Task: estimate the DFT (PBEsol) result for Ti2GaCuO6 in R3.
Answer: calculated widest gap near the Fermi level 1.003 eV and calculated gap between filled and empty levels 1.003 eV

Task: estimate the HSE12s result for a Mg-on-Na substitution in juangodoyite CuNa2C2O6 (1 out of 8) (remark: doubtful).
Answer: calculated widest gap near the Fermi level 1.391 eV

Q: What does MN15 give for Mo substituting for Ni in 2H-BaNiO3 in P63/mmc (25% Mo)?
A: The calculated widest gap near the Fermi level is 4.527 eV, the calculated gap between filled and empty levels is 4.527 eV, the net spin moment of the cell is 2 μB and the largest spin moment on one atom is 1.531 μB.

Q: What does r2SCAN0 give for a neutral S vacancy (site 1 of 4) in Pb4SnS4Se in Cm (30-atom cell)?
A: The calculated widest gap near the Fermi level is 1.349 eV and the calculated gap between filled and empty levels is 1.349 eV.

Experiment gives ZnSiAs2 (I-42d) a band gap of 1.7 eV (chalcopyrite, 300 K, direct).
Q: What does hybrid DFT (HSE06) give for chalcopyrite ZnSiAs2 in I-42d?
A: The calculated widest gap near the Fermi level is 1.788 eV and the calculated gap between filled and empty levels is 1.788 eV.

Task: estimate the hybrid DFT (HSE06) result for chromium dinitride in P-6m2.
Answer: calculated widest gap near the Fermi level 0.473 eV and calculated gap between filled and empty levels 0.473 eV

In experiments on SnO2 (Pbcn), the band gap is 3.74 eV (film, optical transmission).
Task: estimate the revPBE0 result for a Mo-on-Sn substitution in alpha-PbO2-type tin dioxide in Pbcn (1 out of 8) (remark: doubtful).
Answer: calculated widest gap near the Fermi level 2.044 eV

Task: estimate the HISS result for HgCd2SeTe2 in P3m1.
Answer: calculated widest gap near the Fermi level 0.643 eV and calculated gap between filled and empty levels 0.643 eV